Computed values

| crystal | space group | case | theory | result | experiment |
|---|---|---|---|---|---|
| rock-salt magnesium sulfide | - | - | DD-RSH-CAM | calculated band gap 4.5 eV | - |
| NiAs-type zirconium monotelluride | - | - | r2SCAN+D4 | volume 24 Å³ per atom | volume = 22.75 Å³/atom (diffraction) |
| Ru4Al3B2 | P4/mmm | (100) surface | r2SCAN | work function 4.6 eV | - |
| AlBiO₆Te | P312 | - | r2SCAN | density 6.81 g/cm³; energy above competing phases -12 meV/atom; cohesive energy 4.63 eV/atom | - |